Calculated properties

When ordered AlAs0.75P0.25 (space group P-43m) is calculated with PBE0 (remark: doubtful: it includes the strain energy of another functional's geometry), the ΔE_mix vs. F-43m AlAs and F-43m AlP is 6.222 meV/atom.
When marcasite-type OsP2 is calculated with GW (G₀W₀@PBE), the computed minimum direct band gap is 1.176 eV.
When Nb (space group Im-3m) (at 8 GPa) is calculated with DFT-LDA, the bulk modulus is 219 GPa. When Nb (Im-3m) at ambient pressure is measured, the bulk modulus is 170 GPa.
When rock-salt RbCl (at a pressure of 0.5 GPa) is calculated with DFT (PBE) (remark: doubtful), the orientation-averaged linear thermal expansion coefficient α_L(300 K) is 34.69 ×10⁻⁶ K⁻¹ and the overall Grueneisen parameter (T = 300 K) is 1.562. As measured, RbCl (Fm-3m) at ambient pressure has a linear thermal expansion coefficient of 35.4 10⁻⁶/K (300 K). As measured, RbCl (rock salt, Fm-3m) at ambient pressure has a Grüneisen parameter of 1.618 (300 K).
When CaMg2Sb2 (space group P-3m1) is calculated with PET-MAD-S 1.6 (machine-learned potential), the average volume per atom is 28.4 Å³/atom. When CaMg2Sb2 (P-3m1) is measured, the volume is 28.51 Å³/atom (diffraction).
When CdAlInSe4 (space group I-4) is calculated with DFT (PBEsol), the static dielectric constant ε_0 is 10.4.
When 3C-SiC (space group F-43m) is calculated with DFT-LDA, the orientationally averaged effective hole mass (harmonic average) is 0.493 mₑ. In the lab, it shows a hole mass of 0.45 m_e (3C).
We ran DFT-LDA on Li3Au (space group Fm-3m) (+3% uniaxial strain along [001]) and found that its computed E_gap is 0.00 eV.
When HfPd2Si2 (space group I4/mmm) is calculated with PET-OMAD-S (machine-learned potential) (remark: doubtful: the cell is unstable against strain in DFT), the bulk modulus is 175 GPa.
When Ni2B (space group I4/mcm) is calculated with PET-OMAD-S (machine-learned potential), the average volume per atom is 8.5 Å³/atom. Experiment gives it a volume of 8.82 Å³/atom (diffraction).
We ran PET-OMAD-S (machine-learned potential) on α-GeTe (space group R3m) (-3% biaxial strain in the (0001) plane) (remark: without LO-TO splitting) and found that its highest-frequency Γ mode without LO–TO splitting is 120 1/cm. In the lab, unstrained GeTe (R3m) shows a highest zone-centre phonon of 123 cm⁻¹ (Raman).
When rutile SnO2 (space group P4_2/mnm) is calculated with r2SCAN meta-GGA, the computed E_gap is 1.72 eV. Experimentally, it has a band gap of 3.5 eV (n-type electrode).
When wurtzite BeO (space group P63mc) (at 20 GPa) is calculated with DFT (PBEsol), the G_Hill is 167.3 GPa, the E_Hill is 421.4 GPa, the c11 is 529.7 GPa, the c12 is 196.1 GPa and the c13 is 147.6 GPa. Experiment gives BeO (P63mc) a C13 of 88.5 GPa (at room temperature, on a single crystal). Experiment gives BeO (P63mc) at ambient pressure a Young's modulus of 300 GPa (ceramic, sintered). Experiment gives BeO (bromellite, P63mc) at ambient pressure a C11 of 470 GPa and a C12 of 126.5 GPa (single crystal). Experiment gives BeO (wurtzite, P63mc) at ambient pressure a shear modulus of 167 GPa.
We ran revPBE+D3(BJ) on ordered Ga0.5Al0.5N (space group P4/mmm) ([110] axis strained uniaxially by +0.75%) and found that its computed minimum direct band gap is 2.316 eV.
We ran r2SCAN meta-GGA on AlB2-type TiB2 (space group P6/mmm) and found that its average volume per atom is 8.5 Å³/atom. In experiments on it, the volume is 8.59 Å³/atom (diffraction).
When AlPO4 (space group I-4) (at a pressure of 4 GPa) is calculated with GW (G₀W₀@PBEsol), the computed E_gap is 9.41 eV. Measurements on AlPO4 (phase not stated) at ambient pressure find an optical gap of 8.1 eV.